Calculated properties

Crystal, Symmetry, Case, Functional, Remark, Volume [A^3/atom], measured
ordered Cd₀.₇₅Zn₀.₂₅S, #215, under an applied pressure of 6 GPa, PET-OMat-S (machine-learned potential), -, 22.5, -
CdNa₂S₄Sn, #82, -, MACE-MPA-0 (machine-learned potential), -, 27.7, -
NZn, #216, -, BEEF-vdW, -, 12.4, -
Na, Im-3m, -0.75% biaxial strain in the (111) plane, rVV10, "doubtful: the k-mesh, or the interpolation on it, may be too coarse", 34.4, "unstrained Na (Im-3m): volume = 37.98 Å³/atom (78 K, diffraction)"
Bi₃O₄Se₂Y, #38, +1% biaxial strain parallel to (001), DFT (r2SCAN), -, 18.6, -
TlInSeI6, I-4, -, DFT (r2SCAN), -, 39.1, -
ordered Mg₀.₅Cd₀.₂₅Zn₀.₂₅S, #8, -, DFT (PBEsol), -, 22.2, -
Hg₂Se₂TeZn, #119, -, PET-MAD-S 1.6 (machine-learned potential), -, 29.0, -
ordered Ge₀.₇₅Si₀.₂₅, #115, -, DFT (PBEsol), -, 22.0, -
CdHgSe2, I-42d, -, vdW-DF3-opt2, -, 29.5, -
AlN₃P₃Sb₅, #156, -, TM, -, 23.4, -
lead(IV) oxide, #12, under an applied pressure of 3 GPa, hybrid DFT (HSE06), -, 14.0, PbO2 (P42/mnm) at ambient pressure: volume = 13.88 Å³/atom (diffraction)